PBE predicts that iron (I4/mmm) ((001) plane strained biaxially by -1%) has an a-axis length of 2.395 angstrom, a unit-cell parameter c of 3.710 angstrom, a D_calc of 8.720 g cm⁻³, an average nearest-neighbour interatomic distance of 2.395 angstrom, a shortest center-to-vertex distance in the Fe coordination polyhedron of 2.395 angstrom and a first-shell Fe bond distance (max.) of 2.511 angstrom. Measurements on unstrained Fe (cubic) find a density of 7.86 g/cm³ (293 K).
PBEsol gives NiAs-type RhBi (P63/mmc) an a-axis length of 4.114 angstrom, a unit-cell parameter c of 5.634 angstrom, a D_calc of 12.55 g cm⁻³ and an average nearest-neighbour interatomic distance of 2.761 angstrom. Experimentally, it has a = 4.075, c = 5.669 Å (NiAs type) and a density of 12.5 g/cm³ (powder, 293 K, annealed at 250 C, immersion in CCl4).
PBEsol predicts that Br1 Mn2 P1 (R-3m) (remark: not the ground state) has an a-axis length of 3.617 angstrom, a unit-cell parameter c of 17.31 angstrom, a D_calc of 5.606 g cm⁻³ and an average nearest-neighbour interatomic distance of 2.422 angstrom.
PBEsol gives Fe2 Mn1 Ni9 (P-3m1) an a-axis length of 4.942 angstrom, a unit-cell parameter c of 6.057 angstrom, a D_calc of 9.007 g cm⁻³, an average nearest-neighbour interatomic distance of 2.461 angstrom, a shortest center-to-vertex distance in the Fe coordination polyhedron of 2.464 angstrom and a first-shell Fe bond distance (max.) of 2.471 angstrom.
PBE predicts that N4 Ti1 Zr3 (Pmmm) ((010) plane strained biaxially by -0.8%) has an a-axis length of 3.172 angstrom, a b of 4.546 angstrom, a unit-cell parameter c of 6.343 angstrom, a D_calc of 6.854 g cm⁻³, an average nearest-neighbour interatomic distance of 2.223 angstrom and a shortest center-to-vertex distance in the Zr coordination polyhedron of 2.222 angstrom.
PBEsol predicts that cubic perovskite lead zirconate has an a-axis length of 4.143 angstrom, a D_calc of 8.089 g cm⁻³ and an average nearest-neighbour interatomic distance of 2.243 angstrom. Experimentally, it has a = 4.16 Å (cubic perovskite, paraelectric, 523 K) and a density of 7.9826 g/cm³ (cubic perovskite, 520 K, X-ray density from lattice constant).
PBEsol predicts that Cs1 Mn2 P2 (I4/mmm) ((001) plane strained biaxially by +0.8%) has an a-axis length of 3.787 angstrom, a unit-cell parameter c of 14.40 angstrom, a D_calc of 4.902 g cm⁻³, an average nearest-neighbour interatomic distance of 2.519 angstrom, a shortest center-to-vertex distance in the Mn coordination polyhedron of 2.253 angstrom and a first-shell Mn bond distance (max.) of 2.253 angstrom. Experiment gives unstrained Cs1 Mn2 P2 (I4/mmm) a = 4.074, c = 14.12 Å (10 K, X-ray powder diffraction).
PBEsol predicts that Hf5 N8 Zr3 (Cm) ([010] axis strained uniaxially by -1%) has an a-axis length of 10.63 angstrom, a b of 3.160 angstrom, a unit-cell parameter c of 11.09 angstrom, a D_calc of 11.58 g cm⁻³, an average nearest-neighbour interatomic distance of 2.236 angstrom and a shortest center-to-vertex distance in the Zr coordination polyhedron of 2.262 angstrom.
PBE+U predicts that Cr1 F6 K1 Ni1 (Imma) has an a-axis length of 7.228 angstrom, a b of 7.371 angstrom and a unit-cell parameter c of 10.40 angstrom.
r2SCAN+D3(BJ) predicts that S1 Se3 W2 (Pmn21) has an a-axis length of 3.266 angstrom, a b of 12.96 angstrom, a unit-cell parameter c of 5.650 angstrom, a D_calc of 8.841 g cm⁻³ and an average nearest-neighbour interatomic distance of 2.487 angstrom.
PBEsol gives As5 Ga3 In2 (I-4m2) ([110] axis strained uniaxially by +2.25%) an a-axis length of 4.151 angstrom, a unit-cell parameter c of 29.02 angstrom, a D_calc of 5.404 g cm⁻³, an average nearest-neighbour interatomic distance of 2.506 angstrom, a shortest center-to-vertex distance in the Ga coordination polyhedron of 2.478 angstrom and a first-shell Ga bond distance (max.) of 2.486 angstrom.
PBEsol gives Ca1 Li4 Mg1 Si2 (R3m) ((0001) plane strained biaxially by -1%) an a-axis length of 4.444 angstrom, a unit-cell parameter c of 25.60 angstrom, a D_calc of 1.688 g cm⁻³, an average nearest-neighbour interatomic distance of 2.636 angstrom, a shortest center-to-vertex distance in the Ca coordination polyhedron of 2.845 angstrom and a first-shell Ca bond distance (max.) of 3.356 angstrom.
PBEsol predicts that ZrWN2 (P4/mmm) has an a-axis length of 3.122 angstrom, a unit-cell parameter c of 4.414 angstrom, a D_calc of 11.70 g cm⁻³, an average nearest-neighbour interatomic distance of 2.207 angstrom, a shortest center-to-vertex distance in the W coordination polyhedron of 2.207 angstrom and a first-shell W bond distance (max.) of 2.208 angstrom.
PBE gives Na2 O2 Pt1 (Immm) ((001) plane strained biaxially by -1.2%) an a-axis length of 3.136 angstrom, a b of 4.587 angstrom, a unit-cell parameter c of 9.669 angstrom, a D_calc of 6.520 g cm⁻³, an average nearest-neighbour interatomic distance of 2.166 angstrom and a shortest center-to-vertex distance in the O coordination polyhedron of 2.063 angstrom. When Na2 O2 Pt1 (Immm) is measured, a = 3.119, b = 4.585, c = 9.588 Å (diffraction, on the paper's own axes).
PBE predicts that Au1 Cs2 O6 Pt1 (Fm-3m) (10 GPa) has an a-axis length of 8.227 angstrom, a D_calc of 8.991 g cm⁻³, an average nearest-neighbour interatomic distance of 2.171 angstrom, a shortest center-to-vertex distance in the Pt coordination polyhedron of 1.963 angstrom, a first-shell Pt bond distance (max.) of 1.963 angstrom and a volume change of -9.862 %.
PBE+U predicts that Co1 Gd8 Mg3 (P63mc) has an a-axis length of 10.76 angstrom and a unit-cell parameter c of 6.918 angstrom.
r²SCAN gives TiMoS3 (P21/m) (-2.25% biaxial strain in the (001) plane) an a-axis length of 5.999 angstrom, a b of 3.212 angstrom, a unit-cell parameter c of 8.840 angstrom, a D_calc of 4.848 g cm⁻³, an average nearest-neighbour interatomic distance of 2.381 angstrom and a shortest center-to-vertex distance in the Mo coordination polyhedron of 2.336 angstrom.
r²SCAN predicts that O5 Ti1 W1 (Pmn21) has an a-axis length of 3.792 angstrom, a b of 3.873 angstrom, a unit-cell parameter c of 12.58 angstrom, a D_calc of 5.604 g cm⁻³, an average nearest-neighbour interatomic distance of 1.810 angstrom and a shortest center-to-vertex distance in the O coordination polyhedron of 1.704 angstrom.
PBE predicts that C3 Mn17 Sr2 (R-3m) has an a-axis length of 8.729 angstrom and a unit-cell parameter c of 12.50 angstrom.
PBE predicts that B2 Co1 Fe1 (Pmn21) has an a-axis length of 2.991 angstrom, a b of 5.317 angstrom, a unit-cell parameter c of 3.959 angstrom, a D_calc of 7.196 g cm⁻³ and an average nearest-neighbour interatomic distance of 1.960 angstrom.
PBEsol gives ZrTi4N5 (C2/m) (-1% uniaxial strain along [010]) an a-axis length of 10.08 angstrom, a b of 2.995 angstrom, a unit-cell parameter c of 7.449 angstrom, a D_calc of 5.987 g cm⁻³, an average nearest-neighbour interatomic distance of 2.083 angstrom and a shortest center-to-vertex distance in the Ti coordination polyhedron of 2.060 angstrom.
PBE predicts that rutile (titanium dioxide) has an a-axis length of 4.643 angstrom, a unit-cell parameter c of 2.964 angstrom, a D_calc of 4.151 g cm⁻³, an average nearest-neighbour interatomic distance of 1.958 angstrom, a shortest center-to-vertex distance in the O coordination polyhedron of 1.958 angstrom and a first-shell O bond distance (max.) of 2.004 angstrom. As measured, TiO2 (P42/mnm) has a = 4.584, c = 2.953 Å (rutile) and a density of 4.26 g/cm³ (rutile, white pigment).
PBE predicts that Cu1 La1 O2 (P3m1) has an a-axis length of 4.082 angstrom, a unit-cell parameter c of 4.712 angstrom, a D_calc of 5.724 g cm⁻³ and an average nearest-neighbour interatomic distance of 2.250 angstrom.
PBE predicts that Bi1 Ga1 In2 Se6 (R3) has an a-axis length of 7.011 angstrom, a unit-cell parameter c of 18.95 angstrom, a D_calc of 6.067 g cm⁻³, an average nearest-neighbour interatomic distance of 2.689 angstrom, a shortest center-to-vertex distance in the Se coordination polyhedron of 2.639 angstrom and a first-shell Se bond distance (max.) of 3.027 angstrom.